Simulation summary

Formula  Symmetry  Case  Theory  Remark  Result  expt.
C5 Ta3 W1 Zr1  Cm, #8  -  r2SCAN  -  calculated band gap 0.00 eV  -
ZrTiPd2Sn2  P-4m2  at 2 GPa  HSE06  -  calculated smallest direct gap 0.782 eV  -
Cu3 Mg2 O5  Imm2, #44  -  PBEsol  -  density of states within about 0.2 eV of the Fermi level 0.388 states/eV per atom; spin polarisation near the Fermi level 5.51 %; largest spin moment on one atom 0.546 μB  -
antifluorite lithium oxide  -  +3.6% biaxial strain in the (001) plane, other dimensions held  rigid-ion Morse (force field)  without LO-TO splitting  highest zone-center phonon 449 cm-1  unstrained Li2O (antifluorite, Fm-3m): highest zone-centre phonon = 520 cm⁻¹ (powder, Raman spectroscopy)
Pt1 Se8 Sn3  P$\bar{3}$m1, #164  +2% biaxial strain in the (0001) plane, other dimensions held  rev-vdW-DF2  -  energy relative to the unstrained cell 8.571 meV/atom; mean in-plane stress, positive in tension 2.692 GPa  -
TiPb2C3  P3m1  -  PBEsol  -  density 8.579 g/cm³; mean distance to the nearest neighbour 2.022 Å; lattice constant a 3.019 Å; lattice constant c 12.22 Å; mean distance from the Pb site to its first shell of neighbours 2.970 Å  -
YSc2In2N5  Imm2  -  PBEsol  doubtful  electron effective mass 0.83 m_e  -
Hf1 O8 Si2 Zr1  P2, #3  -  PBE  -  density 5.469 g/cm³; mean distance to the nearest neighbour 1.834 Å; lattice constant a 5.325 Å; lattice constant b 5.384 Å; lattice constant c 5.421 Å; β of the conventional cell 117.5 °  -
ordered CdS$_{0.75}$Se$_{0.25}$  P$\bar{4}$3m, #215  +2% uniaxial strain along [110]  Stillinger-Weber (force field)  -  energy relative to the unstrained cell 3.028 meV/atom; uniaxial stress, positive in tension 1.889 GPa  -
Al5 Ta3  Pmmm, #47  -  PBE  -  longest distance from Ta to its first shell of neighbours 3.015 Å  -
SnGeTe2  P4/mmm  -  LDA  -  formation energy -0.12 eV/atom  -
Co1 Ni4 Si10  R$\bar{3}$m, #166  -2.25% uniaxial strain along [0001], other dimensions held  GFN1-xTB (tight binding)  -  energy relative to the unstrained cell 3.271 meV/atom; uniaxial stress, positive in tension -3.499 GPa  -